Computed values

Compound; Symmetry; Theory; Volume [Å³ per atom]; expt.
CuIrO3; R-3c; PBE; 10.7; -
PtNiSi2; #31; PBE; 13.9; -
ZrSn2GeO8; #82; MACE-MPA-0 (machine-learned potential); 11.3; -
tetragonal PbTiO3; -; r²SCAN; 13.2; volume 12.67 Å³/atom (158 K, diffraction)
In2Ga3AlAs6; #8; PBE+D3(BJ); 24.8; -
wurtzite SiC; -; PBEsol; 10.4; volume 10.34 Å³/atom (diffraction)
Hf2GeSiO8; C2/m; PBEsol; 10.6; -
BSb; #42; rev-vdW-DF2; 23.6; -
Cu3Ni3Se5S; #156; PBEsol; 17.5; -
K2NiO2; #139; SevenNet-0+D3(BJ) (machine-learned potential); 19.7; volume 20.06 Å³/atom (diffraction)
Co4Ni3Cu5; Pmm2; EAM (force field); 11.4; -
WMoS2Se2; #6; r2SCAN+D3(BJ); 19.3; -